Calculated properties

Task: estimate the SevenNet-l3i5+D3(BJ) (machine-learned potential) result for YLaI6 (R3).
Answer: bulk modulus B_0 11 GPa

Q: What does PBE give for a (110)-oriented surface of gold (Fm-3m) (13.0 Å thick layer)?
A: The DOS within ~0.2 eV of E_F is 0.291 states/eV per atom.

Task: estimate the r2SCAN result for the (11-20) surface of HfNbCN (R3m) (4.8 Å film) (remark: doubtful: it includes the strain energy of another functional's geometry).
Answer: surface energy 3.2 J m-2

Q: What does PBEsol give for a (010)-oriented surface of IrTiO4 (Cmmm) (12.9 Å thick layer)?
A: The surface energy is 1.0 J m-2.

Q: What does rev-vdW-DF2 give for I substituting for Se in CrSe2 (P63/mmc) (under +1% of biaxial strain in the (0001) plane, 25% I)?
A: The total spin magnetic moment of the cell is 1 μ_B and the largest atomic spin magnetic moment is 1.042 μ_B.

Q: What does WC give for Ag6Ca6SbAsP4 (P-6) (remark: doubtful: it includes the strain energy of another functional's geometry)?
A: The mixing energy relative to Ca3Ag3AsP2 and Ca3Ag3SbP2 in the P-62m structure is 3.887 meV per atom.

Q: What does PBEsol give for a (010) slab of tantalum pentoxide (thickness ~13 Å, Se replacing the outermost O atoms)?
A: The computed bandgap energy is 0.0 eV.

Task: estimate the PBE+D3(BJ) result for a neutral Ta vacancy in TaWSe4 (P-6m2) (24-atom cell).
Answer: DOS within ~0.4 eV of E_F 0.288 states/eV per atom

Task: estimate the HSE06 result for Sn2Au2ScLu (P-4m2).
Answer: computed bandgap energy 0.2 eV

Q: What does vdW-DF-C09 give for a sheet of LuVAs2Cl2 (Pm) (2 layers) (remark: doubtful)?
A: The conduction band minimum below the vacuum level is 5.1 eV.

Q: What does PBEsol give for a V_{As}⁰ center (site 3 of 6) in ordered In0.5Ga0.5As (P1) (supercell of 24 atoms)?
A: The mean radial shift ⟨Δr⟩ of the defect's first neighbours (negative if inward) is -0.105 Å and the largest host-atom relaxation distance is 0.570 Å.

Q: What does PBE give for a neutral Sb interstitial in GaAl4Sb5 (Cm) (30-atom cell, from the pure elements) (remark: doubtful)?
A: The formation energy E_f is 2.9 eV.

Task: estimate the PBE result for a (001)-oriented surface of yttrium tantalate (P21) (5.4 Å thick layer).
Answer: average nearest-neighbor distance ⟨d_NN⟩ 2.034 Å, separation of the film's two opposite outermost atomic planes 4.338 Å and separation of the closest pair of atoms 1.963 Å

Task: estimate the PBEsol result for a (110)-oriented surface of zincblende gallium phosphide (7.7 Å thick layer).
Answer: conduction band minimum below the vacuum level 4.2 eV
Experiment gives the (110) surface of GaP (F-43m) an electron affinity of 3.74 eV ((110) face, photoemission ionisation energy less the band gap).

Task: estimate the PET-OMAD-S (machine-learned potential) result for AlSc2YN4 (P2/m).
Answer: E_form -1.7 eV/atom

Task: estimate the PBE+D3(BJ) result for a V_{Ge}⁰ center in rutile germanium dioxide (P42/mnm) (24-site supercell, μ_Ge at the Ge-rich limit) (remark: doubtful: it includes the strain energy of another functional's geometry).
Answer: formation energy E_f 11.4 eV

Task: estimate the PBE result for Ga2NAs (R3m).
Answer: E_form -0.1 eV/atom

Task: estimate the LDA result for the (100) surface of Cu3In2AlO6 (C2/m) (7.1 Å film) (remark: doubtful: the gap is so narrow that the bands may be crossed or inverted).
Answer: computed direct band gap 0.090 eV

Task: estimate the PBEsol result for a (010)-oriented surface of Al2Ti (Cmmm) (12.2 Å thick layer) (remark: doubtful: it includes the strain energy of another functional's geometry).
Answer: surface energy 1.7 J m-2

Q: What does PBEsol give for a (100)-oriented surface of rutile titanium dioxide (P42/mnm) (6.9 Å thick layer)?
A: The ionization potential (IP) is 7.8 eV.
In the lab, TiO2 (P42/mnm) shows an ionisation energy of 8.2 eV ((110) face).

Q: What does LDA give for a (0001)-oriented surface of InScO3 (R-3) (9.7 Å thick layer) (remark: doubtful: it includes the strain energy of another functional's geometry)?
A: The surface energy is 1.3 J m-2.

Q: What does LDA give for a 2D sheet of SbGaSe2Te (remark: doubtful: the gap is so narrow that the bands may be crossed or inverted)?
A: The computed bandgap energy is 0.0 eV.

Q: What does PBEsol give for Zn substituting for Co in B20 CoSi (P213) (1 in 16) (remark: doubtful)?
A: The total spin magnetic moment of the cell is 0.446 μ_B and the largest atomic spin magnetic moment is 0.040 μ_B.

Task: estimate the PBEsol result for P substituting for Ge in Sn5Ge3 (P-43m) (1 in 12).
Answer: energy of substitution 0.2 eV